Crystal & Space group & observed & Theory & Volume [Å³ per atom] \\
\hline
tetragonal Ba2 Bi6 O8 Se3 & P-4m2 & - & BEEF-vdW & 22.9 \\
SrNd2B15H2 & I4/mmm & - & DFT (r2SCAN) & 10.1 \\
orthorhombic Mo3 Si3 Tc2 & Fmmm & - & DFT (r2SCAN) & 13.8 \\
Rb2TiAl2P4 & P42/mcm & - & r²SCAN+rVV10 & 25.1 \\
cubic Sb4 Th3 & I-43d & volume = 29.51 Å³/atom (diffraction) & hybrid DFT (HSE06) & 29.7 \\
monoclinic S1 Te4 & C2 & - & r²SCAN+rVV10 & 31.9 \\
tetragonal Al1 Re1 Si1 & P4/nmm & - & hybrid DFT (HSE06) & 13.4 \\
orthorhombic Ge4 Ni4 Th3 & Immm & - & DFT (r2SCAN) & 18.6 \\
cubic Ba2 Cd1 O6 Sb1 & Fm-3m & - & DFT (r2SCAN) & 14.9 \\
rhombohedral Bi2 S2 Te1 & R3m & - & DFT (r2SCAN) & 29.9 \\
SiBCP & R3m & - & r²SCAN+rVV10 & 11.2 \\
tetragonal Cu2 O4 Pu1 & I4_1/a & - & r²SCAN+U & 11.3 \\
Al4GeAs2Se & P-42m & - & DFT (r2SCAN) & 23.3 \\
trigonal Al18 N17 Sc1 & P3m1 & - & DFT (r2SCAN) & 11.0 \\
cubic Ca6 Ge1 O8 & Fm-3m & - & DFT (r2SCAN) & 13.8 \\
hexagonal Sc1 Se2 Tl1 & P6_3/mmc & - & DFT (r2SCAN) & 26.1 \\